First-principles data

formula  symmetry  system  theory  remark  result  measured
pyrochlore Nd2Zr2O7  -  -  r2SCAN  -  bulk modulus 176 GPa  bulk modulus 145 GPa (powder, high-pressure X-ray diffraction)
Li2Pd2Bi  R-3m  -  r2SCAN  -  net moment 0.00 μB per atom  -
NaMgBO3  C2/c  -  r2SCAN  -  computed least direct gap 4.60 eV  -
CsPaF6  R-3  -  r2SCAN  -  volume 19.3 Å³ per atom  -
Ti2SiN  P63/mmc  -  r2SCAN  -  volume 12.3 Å³ per atom  -
Li2PtO3  C2/m  temperature: 300  Boltzmann equation in PET-MAD (on a structure that the potential relaxed and DFT didn't)  -  mean lattice thermal conductivity at 300 K by the Boltzmann equation in a learned potential 3.60 W/(m K); lattice thermal conductivity in its best direction at 300 K by the Boltzmann equation in a learned potential 4.50 W/(m K); lattice thermal conductivity in its worst direction at 300 K by the Boltzmann equation in a learned potential 2.40 W/(m K); ratio of the best direction's lattice thermal conductivity to the worst's at 300 K by the Boltzmann equation in a learned potential 1.83; mean lattice thermal conductivity with one isotope of each element at 300 K by the Boltzmann equation in a learned potential 3.60 W/(m K); mean width of the phonons, as a share of their frequency, at 300 K by the Boltzmann equation in a learned potential 6.8 %  -
Bi2TeO6  Cmce  -  r2SCAN+D4  without LO-TO splitting  top optical phonon 823 cm⁻¹  -
double perovskite Ba2InTaO6  -  -  r2SCANh  -  volume 14.2 Å³ per atom  -
AgBiO2  P21/m  -  r2SCAN  -  electronic permittivity 5.72; lowest optical vibration at Γ 56 cm⁻¹; highest vibration at Γ, with the longitudinal shift 627 cm⁻¹; mean frequency of the polar vibrations 94 cm⁻¹  -
MgPdF6  R-3  -  r2SCAN  -  static permittivity behind the polarons 5.0  -
SrTa2V2O11  Cm  -  a switching path (energies and Berry phases in r2SCAN)  -  ideal switching field 18.8 MV/cm  -
Zr3ReIn2  P4/mmm  -  r2SCAN  -  net moment 0.00 μB per atom  -
Li2CdAl  F-43m  -  phonons alone in PBEsol, at 300 K  -  mean free path of electrons at 300 K 18.3 nm  -
PbI2  Pbcn  -  r2SCAN+rVV10  -  net moment 0.00 μB per atom  -
Mg2CdIn  P4/mmm  -  r2SCAN  -  resistivity at 300 K of a square wire 8 nm wide in r2SCAN 14.6 μΩ cm  -
ZnTe  F-43m  -  r2SCAN+rVV10  -  mean electron mass 0.12 electron masses  electron mass 0.124 m_e (conduction band edge)
Sr6PtAs  R-3  -  r2SCAN  -  volume 44.6 Å³ per atom  -
Y3Rh2Ge3  Cmcm  -  PBEsol  -  net moment 0.00 μB per atom  -
LaLuO3  Pnma  temperature: 300  Boltzmann equation in r2SCAN  -  mean lattice thermal conductivity in r2SCAN at 300 K 2.83 W/(m K); lattice thermal conductivity in its worst direction at 300 K by the Boltzmann equation in r2SCAN 2.78 W/(m K); ratio of the best direction's lattice thermal conductivity to the worst's at 300 K by the Boltzmann equation in r2SCAN 1.04; mean width of the phonons, as a share of their frequency, in r2SCAN at 300 K 4.1 %; share of the lattice thermal conductivity that is tunnelling between modes at 300 K by the Boltzmann equation in r2SCAN 16 %  -
Li2SnTe2  P-3m1  -  r2SCAN+rVV10  -  energy of formation -0.77 eV per atom  -
Sr3H3I2Br  P4/nmm  -  r2SCAN+rVV10  -  energy of formation -1.47 eV per atom  -
POF3  P-3m1  -  r2SCAN+rVV10  -  net moment 0.00 μB per atom  -
Pb2GaNbO6  C2  no spin  r2SCAN  -  density 8.73 g/cm³; cohesive energy 5.24 eV/atom  -
CsAu3S2  P-3m1  -  r2SCAN with spin-orbit coupling  -  spin splitting at the valence edge in r2SCAN 0.000 meV; Rashba coefficient of the valence edge in r2SCAN 0.00 eV Å; spin splitting at the conduction edge in r2SCAN 0.000 meV; Rashba coefficient of the conduction edge in r2SCAN 0.00 eV Å; valley splitting of the valence edge in r2SCAN 0.000 meV  -